Formula	Symmetry	Case	Theory	Remark	Result	experiment
Th2Sn	I4/mcm	-	r²SCAN+SOC	-	volume per atom 31 Å³ per atom	-
hexagonal TaNbN$_2$	No. 174	-	PBEsol	-	a 5.189 Å; lattice parameter c 5.786 Å; ρ$_{calc}$ 11.15 g/cm3; average nearest-neighbor distance 2.075 Å	-
trigonal BaMg$_2$Sb$_2$	No. 164	-	GW (G0W0 from PBEsol)	-	calculated E$_{gap}$ 1.4 eV	-
rock-salt RbF	Fm-3m	-	PBE	doubtful	hole eff. mass (directional harmonic avg.) 3.283 m_e	-
monoclinic Hf$_2$ZrTiO$_8$	No. 6	-	PBE	-	calculated E$_{gap}$ 3.1 eV	-
cubic SiAs$_2$	No. 205	lattice parameters set to SiP$_2$ values	PET-OMAD-S (machine-learned potential)	-	bulk modulus B 195 GPa	-
cubic CoNiSi	No. 216	lattice parameters set to PtNiSi values	WC	-	density of states within about 0.2 eV of the Fermi energy 1.861 states/eV per atom; Fermi velocity averaged over the Fermi surface 1.717 10⁵ m/s; degree of spin polarisation around E$_F$ -72.41 %; maximum atom-resolved spin moment 1.684 μB	-
NaMnO2	P-1	-3.6% biaxial strain in the (001) plane	r²SCAN	-	maximum atom-resolved spin moment 3.600 μB	unstrained NaMnO2 (P-1): ordered moment = 2.92 μB (for Mn, neutron powder diffraction)
monoclinic WGeSiO$_6$	No. 3	-	rev-vdW-DF2	-	volume per atom 17 Å³ per atom	-
monoclinic Al$_3$P$_2$As	No. 8	-	r²SCAN	-	volume per atom 21 Å³ per atom	-
orthorhombic Sc$_2$PbZrO$_6$	No. 31	+4.5% strain applied along the [100] axis	HSE06	-	calculated E$_{gap}$ 4.5 eV	-
trigonal HfAsI	No. 156	-1% biaxial strain parallel to (0001)	GW (G0W0 from PBE)	-	calculated E$_g$ (direct) 2.222 eV	-
monoclinic PtPdF$_8$	No. 5	+1% [100] uniaxial strain, lateral dimensions fixed	PET-MAD-S 1.6 (machine-learned potential)	-	elastic strain energy 0.233 meV/atom; longitudinal stress in uniaxial tension (+) or compression (−) 0.583 GPa	-
cubic NaYZr$_2$O$_6$	No. 225	-	PBE	-	E$_{form}$ -2.9 eV per atom	-
trigonal LaGdO$_3$	No. 156	-	MACE-MPA-0 (machine-learned potential)	-	C11 194.2 GPa; C12 127.8 GPa; C13 78.96 GPa; C33 145.4 GPa; C44 52.38 GPa	-
SnSe	-	free-standing 2D crystal	PBEsol	-	lowest zone-center optical phonon frequency (negative if imaginary) 26.71 cm-1	-
cubic Rb$_2$KAsF$_6$	No. 225	shear strain of +0.75% between the [001] and [110] directions	r²SCAN	doubtful	hole eff. mass (directional harmonic avg.) 2.066 m_e	-
orthorhombic SiGe	No. 44	-1.5% biaxial strain parallel to (001)	PET-OMat-S (machine-learned potential)	-	volume per atom 23 Å³ per atom	-
rhombohedral Pt$_3$NiAl$_4$	No. 146	-	PET-MAD-S 1.6 (machine-learned potential)	-	volume per atom 14 Å³ per atom	-
cubic K$_2$SnCl$_6$	No. 225	-1.2% strain applied along the [110] axis	LDA	-	elastic strain energy 0.534 meV/atom; longitudinal stress in uniaxial tension (+) or compression (−) -0.412 GPa	-
AlSb	F-43m	-1.6% uniaxial strain along [110]	GW (G0W0 from PBEsol)	-	calculated E$_g$ (direct) 1.989 eV	unstrained AlSb (F-43m): smallest direct gap = 2.3 eV (300 K)
GeSc2SeTe3	-	sheet	SCAN	doubtful	E$_{vac}$ − E$_{CBM}$ 5.9 eV	-
monoclinic ScCu$_2$InO$_4$	No. 12	+1% biaxial strain parallel to (010)	r²SCAN	-	volume per atom 13 Å³ per atom	-
InTe	-	free-standing 2D crystal	r²SCAN	-	ionization potential 5.7 eV	-